GLLB-SC run on ordered Mg0.75Cd0.25F2 (#65) finished: calculated energy band gap = 8.8 eV
r2SCAN run on FeB-type hafnium monosilicide, Nb substituting for Hf, 6.25% Nb finished: lattice parameter along the a axis = 6.852 angstrom, lattice constant b = 3.762 angstrom, cell length c = 5.217 angstrom, ⟨d⟩ from the doped site to its 7 NNs = 2.716 angstrom, ΔV/V (per-atom volumes) = -0.662 %
r2SCAN run on (010) TiTaCoAl3 surface (#38), 3.7 Å film finished: average nearest-neighbour interatomic distance = 2.464 angstrom, separation of the film's two opposite outermost atomic planes = 3.248 angstrom, shortest interatomic contact = 2.368 angstrom
vdW-DF-cx run on zinc-blende gallium(III) antimonide (#216) (remark: doubtful) finished: longitudinal wave speed c_L in a polycrystal = 3.972 km s⁻¹, transverse wave speed c_T in a polycrystalline solid = 2.234 km s⁻¹, Θ_D (elastic) = 239.4 K [expt.: longitudinal speed of sound = 4.3 km/s, transverse speed of sound = 2.52 km/s, Debye temperature = 266 K (referred to 0 K)]
HSE06 run on (11-20) Al2NP surface (#160), 8.7 Å film finished: IP = 5.5 eV
r2SCAN run on (001) CoNi4 surface (#12), 5.2 Å film (remark: doubtful: it includes the strain energy of another functional's geometry) finished: surface formation energy = 2.6 J/m2
HSE06 run on ordered In0.75Ga0.25P (#215) finished: calculated energy band gap = 1.7 eV [expt.: In0.75Ga0.25P (P63mc): band gap = 1.6 eV (nanostructure, 10 K, photoluminescence assigned to band-to-band emission)]
vdW-DF-C09 run on (001) rock-salt titanium(IV) carbide surface, 8.6 Å film (remark: doubtful: it includes the strain energy of another functional's geometry) finished: surface formation energy = 2.3 J/m2 [expt.: TiC (Fm-3m): mean surface energy = 1.19 J/m² (face)]
PBEsol run on (010) orthorhombic palladium monosilicide surface, 3.5 Å film (remark: doubtful: it includes the strain energy of another functional's geometry) finished: surface formation energy = 1.6 J/m2
PBE0@PBE run on diantimony triselenide (#62), 2D form, 2 layers finished: EA = 3.8 eV [expt.: Sb2Se3 (Pnma): electron affinity = 4.15 eV]
PBEsol run on Mo8MnCoPt2Ni4 (#139) finished: magnetic moment = 0.1 Bohr magnetons per atom
optB88-vdW run on Zn4Se2STe (#6) finished: average volume per atom = 25 Å^3/atom